## cubic Laves phase Co$_2$Ta
vdW-DF3-opt2 results
Co spin moment: 0.31 μB

## double perovskite WCoBa$_2$O$_6$
revPBE+D3 results
Co spin moment: 2.51 μB
experimental value: ordered moment 2 μB (cubic double perovskite, rock-salt ordered, powder, for Co, 2 K, neutron diffraction)